First-principles data

At the r²SCAN+D3 level, AgAlTe2 (I-42d) shows a volume of 30.2 Å³ per atom. As measured, it has a volume of 29.31 Å³/atom (diffraction).

According to r2SCAN, wakefieldite (VYO4) has a volume of 13.3 Å³ per atom. As measured, it has a volume of 13.28 Å³/atom (diffraction).

According to r²SCAN+rVV10, PrPt2 (Fd-3m) has a volume of 19.4 Å³ per atom. When it is measured, the volume is 19.09 Å³/atom (diffraction).

According to HSE06+D3, full-Heusler GaFeCo2 has a net magnetic moment of 1.40 μB per atom. In the lab, it shows a saturation moment per atom of 1.3 μB (low temperature compared to Tc, SQUID magnetometry).

According to vdW-DF2, Tl2Hg3Se4 (C2/c) has a lattice constant a of 13.000 Å, a lattice constant b of 7.222 Å, a lattice constant c of 14.634 Å and a cell angle β of 115.48 degrees.

According to LAK, NiPS3 (C2/m) has a formation energy of -0.48 eV per atom.

According to PBEsol, Ba2YInTe5 (Cmc21) has a volume of 34.9 Å³ per atom. In the lab, it shows a volume of 35.49 Å³/atom (153 K, diffraction).

At the LDA level, URu2Si2 (I4/mmm) shows a volume of 15.6 Å³ per atom. As measured, URu2Si2 (I4/mmm) has a volume of 17.16 Å³/atom (diffraction).

At the PET-OMat (a learned potential that was trained on PBE), at its own relaxed structure and not DFT's level, Heusler InMnCu2 shows a formation energy of 0.08 eV per atom.

According to HSE06, rock-salt YN (Fm-3m) has a lattice constant a of 4.884 Å. Experiment gives YN (Fm-3m) a = 4.877 Å (NaCl type, 296 K).

At the BLYP level, Fe2Ca3Si3O12 (Ia-3d) (remark: in its own antiferromagnetic order) shows a net magnetic moment of 0.00 μB per atom.

At the r²SCAN+rVV10 level, PrFe4P12 (Im-3) (remark: 4f moments left out) shows a spin moment of Fe of 0.00 μB.

At the vdW-DF2 level, OsO4 (C2/c) shows a computed band gap of 3.08 eV.

At the HSE06 level, orthorhombic SiSe2 shows a formation energy of -0.54 eV per atom. As measured, SiSe2 (Ibam) has a formation enthalpy of -180 kJ/mol, or -0.61 eV/atom (298 K, thermochemical tables).

According to r²SCANh, Pt2Ho (Fd-3m) has a lattice constant a of 7.593 Å. Measurements on it find a = 7.591 Å (diffraction).

At the PBE+U level, half-Heusler NiMnSb (F-43m) shows a longitudinal speed of sound of 4.55 km/s, a transverse speed of sound of 2.46 km/s and a Debye temperature of 310 K. Measurements on it find a Debye temperature of 312 K (bulk, from wave vector dependent scattering, inelastic neutron scattering).